{"formula": "rhombohedral La2PbSnO6", "sg": "No. 148", "case": "(0001) biaxial strain, ε = -1%", "xc": "PBEsol", "computed band gap [eV]": 2.39}
{"formula": "WMoS3Se", "sg": "Cm", "case": "+1.5% biaxial strain in the (100) plane, other dimensions held", "xc": "r2SCAN+rVV10", "computed band gap [eV]": 0.78}
{"formula": "BiIn2SbTe6", "case": "two-dimensional structure, uniaxial strain of -2% parallel to the shortest primitive vector", "xc": "HSEsol", "remark": "doubtful: the step to a band edge, which was taken from another method's bands, may not hold here", "computed band gap [eV]": 0.47}
{"formula": "orthorhombic Ga3As2Sb", "sg": "No. 44", "case": "(100) biaxial strain, ε = -2%", "xc": "HSE06@PBE", "computed band gap [eV]": 0.91}
{"formula": "BiScO3", "sg": "I4/mcm", "xc": "HSE06", "computed band gap [eV]": 1.77}
{"formula": "4H-SiC", "case": "(0001) biaxial strain, ε = +3%", "xc": "GW (G₀W₀@PBEsol)", "computed band gap [eV]": 2.79, "measured": "unstrained SiC (4H, P63mc): band gap = 3.26 eV (300 K)"}
{"formula": "trigonal PbSi4C3Ge2", "sg": "No. 156", "case": "with the lattice vectors of SnSi4C3Ge2", "xc": "GFN1-xTB (tight binding)", "computed band gap [eV]": 0.00}
{"formula": "SrAl2ZrO6", "sg": "R32", "case": "on the lattice of BaAl2ZrO6", "xc": "PBE0@PBE", "computed band gap [eV]": 5.98}
{"formula": "rhombohedral AuSbTe2", "sg": "No. 160", "xc": "LDA", "computed band gap [eV]": 0.00}
{"formula": "trigonal Zn6S5Te", "sg": "No. 156", "xc": "HSE06@PBE", "computed band gap [eV]": 1.03}
{"formula": "monoclinic SnGeSiN4", "sg": "No. 6", "case": "(001) biaxial strain, ε = +2%", "xc": "r2SCAN", "computed band gap [eV]": 1.80}
{"formula": "delafossite CuInO2", "xc": "r2SCAN+D3(BJ)", "computed band gap [eV]": 0.74}
{"formula": "cubic LiH", "sg": "No. 225", "case": "ε_[111] = -1.6%, uniaxial", "xc": "WC", "computed band gap [eV]": 2.80}
{"formula": "Ga3Al3P5As", "sg": "Pmm2", "case": "+0.5% uniaxial strain along [100]", "xc": "HSE06@PBE", "computed band gap [eV]": 2.14}
{"formula": "tetragonal CaTl2Si2", "sg": "No. 99", "case": "(110) biaxial strain, ε = +1%", "xc": "PBEsol", "computed band gap [eV]": 0.00}
{"formula": "tetragonal ordered Sn0.125Si0.375Ge0.5", "sg": "No. 121", "case": "under +1.2% shear between [001] and [110]", "xc": "HSE06@PBE", "computed band gap [eV]": 0.95}
{"formula": "MnAuNiIn", "sg": "F-43m", "case": "+2.25% shear strain between [110] and [001]", "xc": "vdW-DF", "computed band gap [eV]": 0.00}
{"formula": "trigonal MoReS3Se", "sg": "No. 156", "xc": "HSE06", "computed band gap [eV]": 0.00}
{"formula": "monoclinic TiPt2NiSi4", "sg": "No. 6", "case": "ε_[010] = +2%, uniaxial", "xc": "r2SCAN", "computed band gap [eV]": 0.00}
{"formula": "rhombohedral ZnSiO3", "sg": "No. 155", "case": "ε_[11-20] = +1.5%, uniaxial", "xc": "PBEsol", "computed band gap [eV]": 3.09}
{"formula": "hexagonal ScBi2AlO6", "sg": "No. 187", "xc": "LDA", "computed band gap [eV]": 1.02}
{"formula": "rhombohedral GaAlO3", "sg": "No. 155", "xc": "HSE06@PBE", "computed band gap [eV]": 5.48, "measured": "GaAlO3 (alloy, R-3c): band gap = 6.45 eV (film, XPS energy-loss onset)"}
{"formula": "orthorhombic NaOH", "sg": "No. 57", "xc": "GW (G₀W₀@PBE)", "computed band gap [eV]": 6.31}
{"formula": "PbSb2Te4", "case": "two-dimensional structure", "xc": "LDA", "computed band gap [eV]": 0.71}